We ran LDA on ZnIn2SiO6 (P-6m2) (remark: doubtful: it includes the strain energy of another functional's geometry) and found that its heat of formation is -2.02 eV/atom. When Y2HfTiO7 (Cm) is calculated with GGA-PBEsol (remark: doubtful: the k-points may have missed a band edge, or a crossing of bands), the CBM effective mass is 3.78 m_e. When InAl3P4 (R3m) is calculated with PET-OMAD-S (machine-learned potential), the heat of formation is -0.46 eV/atom. We ran PET-OMat-S (machine-learned potential) on TaCu intermetallic (C2/m, no. 12) and found that its arithmetic mean of the Voigt and Reuss shear moduli is 49.14 GPa and its Hill-averaged Young's modulus is 135.1 GPa. We ran GGA-PBEsol on ordered MgS0.5Se0.5 (P63mc, no. 186) and found that its crystal density is 2.728 g/cm^3, its mean nearest-neighbour distance is 2.480 Å, its lattice constant a is 4.100 Å, its unit-cell edge length c is 13.35 Å and its mean distance between the magnesium site and the 4 closest atoms is 2.509 Å. We ran GGA-PBEsol on TiAl5 intermetallic (P-3m1, no. 164) and found that its B_0 is 90 GPa. Experiment gives Rb2Se (Fm-3m) a volume of 42.97 Å³/atom (diffraction). We ran GGA-PBEsol on cubic Rb2Se and found that its mean atomic volume is 42.0 Å^3/atom. We ran r²SCAN on Ga3Al3N4As2 (Pmm2, no. 25) (+1% uniaxial strain along [010]) and found that its lattice constant a is 3.408 Å, its lattice parameter b is 3.498 Å, its unit-cell edge length c is 14.29 Å, its crystal density is 4.836 g/cm^3, its mean nearest-neighbour distance is 2.033 Å and its distance from arsenic to the closest atom in its first coordination shell is 2.343 Å. We ran WC on the zirconium selenide ZrSe2 (Fm-3m, no. 225) and found that its average band velocity magnitude at E_F is 3.514 10⁵ m/s. When Ge2Si3C3Sn2 (R3m) is calculated with rVV10, the electronic density of states near the Fermi level (within about 0.2 eV) is 0.167 states/eV per atom. We ran PBE+D3(BJ) on ordered SnS1.5Se0.5 (P21/m, no. 11) (-2.25% biaxial strain in the (001) plane) and found that its total energy per atom referenced to zero strain is 10.91 meV/atom and its ⟨σ_∥⟩ (tension positive) is -3.418 GPa. We ran HSE06 on a 2D form of MnMgSSe (remark: not the ground state; doubtful) and found that its EA is 3.40 eV.